DFT results

Task: estimate the HISS result for ordered Ge0.2Si0.8C (R3m) (constrained to the SnSi4C5 lattice).
Answer: calculated band gap 2.6 eV

Task: estimate the evGW0@r2SCAN result for OSbYZn (P4/nmm).
Answer: calculated band gap 0.9 eV

Task: estimate the r²SCAN result for CdO2Sr2Te2Zn (Cm).
Answer: calculated band gap 2.0 eV

Q: What does LDA give for Ag2CaSe2 (P-3m1)?
A: The calculated band gap is 0.5 eV.

Task: estimate the HSE06 result for BN4PSi (R3) (under biaxial strain of +4.5% in the (10-10) plane).
Answer: calculated band gap 5.2 eV

Q: What does MN15-L give for Ga2InN3 (P3m1) ((0001) biaxial strain, ε_∥ = +2.4%, ε_⊥ = 0)?
A: The calculated band gap is 0.6 eV.

Q: What does mBJ give for F6KRbZn2 (Fm-3m)?
A: The calculated band gap is 6.8 eV.

Task: estimate the BEEF-vdW result for monoclinic Ba2BiO6Ta (uniaxial [001] strain of +2%, laterally clamped).
Answer: calculated band gap 2.6 eV
Experimentally, Ba2BiO6Ta (R-3) has a band gap of 3.2 eV (film, 40 nm, optical absorption).

Q: What does LDA give for ordered Si0.5Ge0.5N (Pmn21)?
A: The calculated band gap is 1.3 eV.

Task: estimate the LDA result for Al3GaN2P2 (Pm).
Answer: calculated band gap 0.6 eV

Task: estimate the HSE06 result for CuNbPt2 (Pmmm) (constrained to the WPt2Cu lattice).
Answer: calculated band gap 0.0 eV

Q: What does DD-RSH-CAM give for Al2GaInN4 (R-3m) (at 20 GPa)?
A: The calculated band gap is 4.6 eV.